{"formula": "ordered Ga₀.₇₅Al₀.₂₅Sb", "sg": "R3m, no. 160", "case": "substitutional Sn impurity at the Ga site (Sn_Ga) (site 1 of 3), on 1 of 12 sublattice sites", "xc": "r²SCAN", "remark": "doubtful", "substitutional energy [eV]": 1.1}
{"formula": "CsCl-type VMn", "case": "substitutional Mo impurity at the Mn site (Mo_Mn), dopant: Mo, 6.25%", "xc": "GGA-PBE", "density of electronic states g(E) within roughly 0.4 eV on either side of the Fermi level [states/eV per atom]": 0.546}
{"formula": "(11-20)-oriented wurtzite indium(III) arsenide surface", "sg": "P6₃mc, no. 186", "case": "6.5 Å thick", "xc": "GGA-PBE", "electron affinity χ [eV]": 4.1, "experiment": "InAs (F-43m): electron affinity 4.9 eV (300 K)"}
{"formula": "CdPbSTe", "sg": "R3m", "case": "Bi substituting for Pb, 1 in 7", "xc": "r²SCAN", "remark": "doubtful", "substitutional energy [eV]": 0.9}
{"formula": "(10-10)-oriented α-quartz silicon dioxide surface", "case": "7.1 Å thick", "xc": "LAK", "remark": "doubtful: the cell's symmetry or starting geometry may have kept it from a lower structure", "electron affinity χ [eV]": 5.1, "experiment": "SiO2 (amorphous): electron affinity 0.9 eV (298 K)"}
{"formula": "ordered Ta₀.₅Nb₀.₅C", "sg": "P-6m2, no. 187", "xc": "GGA-PBE", "density of electronic states g(E) within roughly 0.2 eV on either side of the Fermi level [states/eV per atom]": 0.810, "mean Fermi velocity ⟨vF⟩ [10⁵ m/s]": 3.578}
{"formula": "zincblende cadmium(II) sulfide", "xc": "PBE+D3(BJ)", "volume per atom [Å³ per atom]": 25, "experiment": "volume 24.81 Å³/atom (diffraction)"}
{"formula": "ordered W₀.₅Mo₀.₅Al₅", "sg": "P312, no. 149", "xc": "LDA", "density of electronic states g(E) within roughly 0.4 eV on either side of the Fermi level [states/eV per atom]": 0.187}
{"formula": "GeCrTe₃", "case": "2D form", "xc": "HSE", "electron affinity χ [eV]": 4.2}
{"formula": "(110)-oriented TiReFeCo surface", "sg": "P4mm, no. 99", "case": "4.2 Å thick", "xc": "LDA", "work function [eV]": 4.7}
{"formula": "L12 Ag₃In", "case": "neutral Ag-site vacancy (V_Ag), silver-rich, 32 atoms/cell", "xc": "MACE-MPA-0 (machine-learned potential)", "formation energy E_f [eV]": 0.5}
{"formula": "InGaAlN₃", "sg": "P2₁, no. 4", "xc": "LDA", "cell parameter a [angstrom]": 5.618, "lattice constant b [angstrom]": 5.237, "c [angstrom]": 5.624, "density ρ [g/cm^3]": 5.868, "average nearest-neighbor distance ⟨dNN⟩ [angstrom]": 1.931, "β (conventional cell) [deg]": 119.9}